formula & space group & system & theory & remark & result & expt. \\
\hline
baddeleyite-type hafnium oxide & - & N$_{\mathrm{O}}$ (3-fold site), with 12.5% nitrogen & DFT-PBEsol & - & lattice constant a 5.131 Å; lattice constant b 5.171 Å; lattice constant c 5.243 Å; mean distance from the doped site to its 3 nearest neighbours 2.119 Å; change in volume per atom 1.145 % & - \\
Hf$_{4}$NbC$_{5}$(110) slab & I4/mmm & d$_{slab}$ = 6.9 Å & PET-OMat-S (machine-learned potential) & - & surface energy 1.63 J/m2 & - \\
γ-GaSe & R3m & - & SevenNet-0+D3(BJ) (machine-learned potential) & - & volume 24.8 Å³/atom & GaSe (P63/mmc): volume 24.24 Å³/atom (diffraction) \\
PtNiAl2 & I4/mmm & (100) surface, 4.1 Å film & SevenNet-0 (machine-learned potential) & - & surface energy 1.37 J/m2 & - \\
TiSnSe4 & Imma & - & PET-OMat-S (machine-learned potential) & - & shear modulus (Hill average) 18.35 GPa; Young's modulus (Hill average) 46.29 GPa; Poisson's ratio (Hill average) 0.261; longitudinal speed of sound in a polycrystal 3.305 km/s; transverse speed of sound in a polycrystal 1.880 km/s; elastic Debye temperature 210.8 K & - \\
tantalum carbide(11$\bar{2}$0) slab & P6$_{3}$mc & d$_{slab}$ = 3.4 Å & DFT-PBE & - & surface energy 2.13 J/m2 & TaC (phase not stated): mean surface energy 1.29 J/m² (1373 K) \\
CdMg$_{2}$ZnSe$_{4}$ & P$\bar{4}$2m & - & PBEsol+D3(BJ) & doubtful: it includes the strain energy of another functional's geometry & energy of formation -0.82 eV/atom & - \\
Al$_{4}$PAs$_{3}$ & Pmm2 & Cd$_{\mathrm{Al}}$ (next to 4 As), 1 out of 16 & DFT-PBEsol & - & lattice constant a 3.990 Å; lattice constant b 7.990 Å; lattice constant c 5.656 Å; mean distance from the doped site to its 4 nearest neighbours 2.578 Å; change in volume per atom 0.990 % & - \\
In$_{2}$Ga$_{3}$PAs$_{4}$(11$\bar{2}$0) slab & R3m & d$_{slab}$ = 8.2 Å & DFT-PBEsol & - & surface energy 0.61 J/m2 & - \\
InAlO$_{3}$ & R3c & neutral Va$_{\mathrm{O}}$, calculated in a cell of 40 atoms & DFT-PBEsol & - & mean outward shift of the defect site's first shell of neighbours -0.025 Å; largest shift of a host atom 0.405 Å & - \\
Zr4Sc2GaTe2 & Amm2 & - & DFT-r2SCAN & - & volume 21.8 Å³/atom & - \\
Ga$_{4}$TeSe$_{2}$S & P3m1 & Ge$_{\mathrm{Ga}}$ (site 3 of 4), 1 out of 16 & DFT (LDA) & doubtful & net spin moment of the cell 0.000 μB; largest spin moment on one atom 0.000 μB & - \\
Y2Sc4AlGaN8 & P1 & - & HSEsol & doubtful: it includes the strain energy of another functional's geometry & energy of mixing from YSc2AlN4 and YSc2GaN4 in the Cm structure 0.787 meV/atom & - \\
CrMoO$_{6}$ & P2$_{1}$/m & - & rev-vdW-DF2 & - & mean distance from Mo to its 4 nearest neighbours 1.819 Å & - \\
Al4NiAg3 & R-3m & - & EAM (force field) & doubtful: it relaxed to a cell whose proportions differ from the given one's by over 8% & volume 16.1 Å³/atom & - \\
Ti2N2ClBr & Pmm2 & - & PET-MAD-S 1.6+D3(BJ) (machine-learned potential) & - & energy of formation -1.80 eV/atom & - \\
rhodium(III) oxide(0001) slab & R$\bar{3}$c & d$_{slab}$ = 7.0 Å & DFT-PBE & - & calculated band gap 0.31 eV & bulk Rh2O3 (I, R-3c): band gap 1.4 eV \\
brookite TiO2 & Pbca & (010) surface, 13.9 Å film & DFT-HSE06 & - & calculated smallest direct gap 3.714 eV & bulk TiO2 (brookite, Pbca): band gap 3.2 eV (approximate) \\
alpha-tantalum & - & - & rev-vdW-DF2 & - & volume 18.0 Å³/atom & volume 18.06 Å³/atom (diffraction) \\
rock-salt magnesium oxide(110) slab & - & d$_{slab}$ = 11.9 Å & HSEsol & - & electron affinity 2.02 eV & MgO (rocksalt, Fm-3m): electron affinity 0.85 eV (300 K) \\
PtHg$_{4}$ & Im$\bar{3}$m & Pd$_{\mathrm{Pt}}$, 1 out of 5 & DFT-PBEsol & - & lattice constant a 6.243 Å; mean distance from the doped site to its 8 nearest neighbours 2.694 Å; change in volume per atom -0.077 % & - \\
platinum(001) slab & Fm$\bar{3}$m & d$_{slab}$ = 15.6 Å & DFT-PBEsol & - & calculated band gap 0.00 eV & bulk Pt (Fm-3m): band gap 0 eV (a metal, no gap) \\
Sc$_{3}$AlN$_{4}$ & Cmmm & C$_{\mathrm{N}}$ (next to 1 Al and 5 Sc), 1 out of 16 & DFT-PBEsol & - & substitution energy 4.20 eV & - \\
BeF2 & P6222 & - & PBE+D3(BJ) & - & mean electron mass 0.61 m_e & - \\